First-principles data

wurtzite GaP (space group P63mc), at 2 GPa by SCAN+rVV10 => direction-averaged hole mass m_h (harmonic mean) 0.282 m_0; vs experimental value: GaP (sphalerite, F-43m) at ambient pressure: hole mass = 0.67 m_e
Zn4SeTe2S (space group Cm), +1.6% uniaxial strain along [001], other dimensions held by SG4 => direction-averaged hole mass m_h (harmonic mean) 0.250 m_0, E_strained − E_unstrained 1.525 meV/atom, uniaxial stress σ (positive in tension) 1.432 GPa
Cd4ZnS5 (space group R3m) by PBEsol => direction-averaged hole mass m_h (harmonic mean) 0.304 m_0
ordered Mg0.5Hg0.5Te (space group #31), uniaxially strained by -1.5% along [010] by PBEsol+D3 => direction-averaged hole mass m_h (harmonic mean) 0.436 m_0
chalcopyrite copper gallium ditelluride (space group #122), uniaxially strained by +3% along [100] by optB88-vdW (remark: doubtful: the gap is so narrow that the bands may be inverted) => direction-averaged hole mass m_h (harmonic mean) 0.090 m_0; vs experimental value: CuGaTe2 (I-42d): hole mass = 0.65 m_e (powder, doped, 300 K, density-of-states mass from measured Seebeck and Hall data)
36H-SiC (space group P3m1), +4.5% shear strain between [0001] and [11-20] by PBEsol (remark: doubtful: the result may have an error that comes from the set-up or the analysis) => direction-averaged hole mass m_h (harmonic mean) 1.091 m_0; vs experimental value: SiC (6H, P63mc): hole mass = 1 m_e (p-type, Hall measurements)
AlBN2 (space group P-4m2) by PBEsol (remark: doubtful) => direction-averaged hole mass m_h (harmonic mean) 0.891 m_0
C4H10N2O4 (space group #56), biaxial ε_∥ = +2%, (010) plane by HISS (remark: doubtful) => direction-averaged hole mass m_h (harmonic mean) 2.987 m_0
Cs2H2SSe (space group #2), P-1 ordering, 100% unlike pairs by PBEsol (remark: doubtful) => direction-averaged hole mass m_h (harmonic mean) 1.011 m_0
LaYAl2O6 (space group #44), under 3 GPa by PBEsol (remark: doubtful) => direction-averaged hole mass m_h (harmonic mean) 1.024 m_0
HfSnS4 (space group #164), using the HfTiS4 cell parameters by HSE06+D3(BJ) (remark: doubtful) => direction-averaged hole mass m_h (harmonic mean) 1.836 m_0
SrAg2S2 (space group #139) by PBEsol+D3 (remark: doubtful) => direction-averaged hole mass m_h (harmonic mean) 0.540 m_0
C8H9NSe (space group #2), biaxial ε_∥ = +1.5%, (001) plane by rVV10 (remark: doubtful) => direction-averaged hole mass m_h (harmonic mean) 3.469 m_0
C14H12N2O4 (space group #2) by HSEsol (remark: doubtful) => direction-averaged hole mass m_h (harmonic mean) 3.441 m_0
zinc telluride (ZnTe) (space group #181), under 8 GPa by LDA => direction-averaged hole mass m_h (harmonic mean) 0.247 m_0; vs experimental value: ZnTe (phase not stated) at ambient pressure: hole mass = 0.6 m_e (300 K, zincblende and wurtzite not distinguished)
ordered AlP0.2Sb0.8 (space group #160) by r2SCAN => direction-averaged hole mass m_h (harmonic mean) 0.229 m_0
YGaO3 (space group #221), using the LaGaO3 cell parameters by WC => direction-averaged hole mass m_h (harmonic mean) 0.791 m_0
Mg2Zn2SeTe3 (space group P3m1) by r2SCAN => direction-averaged hole mass m_h (harmonic mean) 0.370 m_0
In2GaSe2S (space group P3m1) by GLLB-SC => direction-averaged hole mass m_h (harmonic mean) 0.384 m_0
C8H12N4 (space group #2) by rVV10 (remark: doubtful) => direction-averaged hole mass m_h (harmonic mean) 7.378 m_0
C2I4O2Pt2 (space group #15), under 4 GPa by rev-vdW-DF2 => direction-averaged hole mass m_h (harmonic mean) 1.457 m_0
Cd2Be5S7 (space group #160) by PBEsol => direction-averaged hole mass m_h (harmonic mean) 0.741 m_0
CuC2N3 (space group Pnma), at 8 GPa by r2SCAN => direction-averaged hole mass m_h (harmonic mean) 2.471 m_0
PdSiS (space group #29) by r2SCAN => direction-averaged hole mass m_h (harmonic mean) 0.401 m_0